GaAl4P5(11-20) (#160), 7.8 Å film by HSE06 hybrid DFT -> electron affinity 4.1 eV
SnSi3(010) (#42), 4.8 Å film, hydrogen-capped by DFT (PBE) -> electron affinity 3.9 eV
vacancy-ordered double perovskite Cs2SnCl6(111) (#225), 17.9 Å film by r²SCAN+rVV10 -> electron affinity 3.8 eV
HgZnSeTe(11-20) (#160), 4.2 Å film by DFT (PBE) -> electron affinity 3.0 eV
TiSiN2O(010) (#9), 5.8 Å film by DFT (PBEsol) -> electron affinity 3.3 eV
karrooite (MgTi2O5) (Cmcm), (001) surface, 5.0 Å film by DFT (PBE) -> electron affinity 3.2 eV
SrCaO2 (P-6m2), (11-20) surface, 3.4 Å film by DFT (PBEsol) -> electron affinity 1.1 eV
ZrSnS4 (P2/m), sheet, 1 layer by DFT-LDA -> electron affinity 6.6 eV
Ga2Se3(0001) (#167), 8.8 Å film by DFT (PBEsol) -> electron affinity 5.4 eV
AlSb(110), 19.6 Å film by HSE06 hybrid DFT -> electron affinity 4.0 eV [observed: electron affinity 3.65 eV (single crystal, (110) face, photoelectric threshold minus gap)]
ScAlN2, (11-20) slab, about 8 Å thick ({110} on the underlying cubic axes), with In for the outermost Al by DFT (PBE) -> electron affinity 3.3 eV
zinc-blende ZnO(110), 6.4 Å film by PBE0@PBE -> electron affinity 4.1 eV [observed: ZnO (P63mc): electron affinity 4.35 eV (approximate)]
Al2AsSb (P3m1), (11-20) surface, 12.5 Å film by DFT (PBEsol) -> electron affinity 4.0 eV
InGaS2, neutral Ga-on-In antisite in a sheet, 36-atom cell by DFT (PBE) (remark: doubtful) -> electron affinity 4.4 eV
SnCSi(11-20) (#156), 3.6 Å film by DFT (PBEsol) -> electron affinity 4.1 eV
chalcopyrite MgSiN2 (I-42d), (110) surface, 4.9 Å film by DFT (PBE) -> electron affinity 3.1 eV
4H-Ge(10-10), 3.5 Å film, hydrogen-capped by DFT-LDA -> electron affinity 3.2 eV
CdHgBe2S4(11-20) (#156), 3.7 Å film by PBE+D3(BJ) -> electron affinity 3.3 eV
Mg2CdO3 (Immm), (010) surface, 4.5 Å film by PBE0@PBE -> electron affinity 2.8 eV
ScInAl2N4(11-20) (#166), 6.2 Å film by rev-vdW-DF2 -> electron affinity 4.6 eV
SnBiSbS4, two-dimensional crystal by DFT (PBE) (remark: doubtful) -> electron affinity 5.2 eV
RbLaO2(11-20) (#166), 7.5 Å film by PBE+D3 -> electron affinity 1.1 eV
Bi2Cl3I3, two-dimensional crystal by HSE06@PBE (remark: doubtful) -> electron affinity 3.8 eV
MgSnN2(11-20) (#160), 6.8 Å film by DFT-LDA -> electron affinity 5.0 eV
GaP(110), 9.7 Å film by PBE+D3 -> electron affinity 4.3 eV [observed: electron affinity 3.74 eV ((110) face, photoemission ionisation energy less the band gap)]
MoSeTe (P63mc), sheet, 1 layer by DFT-LDA (remark: doubtful) -> electron affinity 4.5 eV
hexagonal La2O3(0001) (#164), 6.0 Å film by DFT (PBEsol) -> electron affinity 1.7 eV [observed: La2O3 (P-3m1): electron affinity 1.9 eV]
In3GaN4(010) (#8), 5.2 Å film by DFT (PBE) -> electron affinity 4.8 eV
Cs2S3(100) (#36), 3.9 Å film by DFT (PBE) -> electron affinity 2.7 eV
RbKS3 (Cmc21), (100) surface, 7.4 Å film by HSE06@PBE -> electron affinity 2.5 eV
SnMoO5 (P21/m), sheet, 1 layer by rev-vdW-DF2 -> electron affinity 6.0 eV
Sr2TiSnO6(100) (#87), 11.2 Å film by rev-vdW-DF2 -> electron affinity 3.9 eV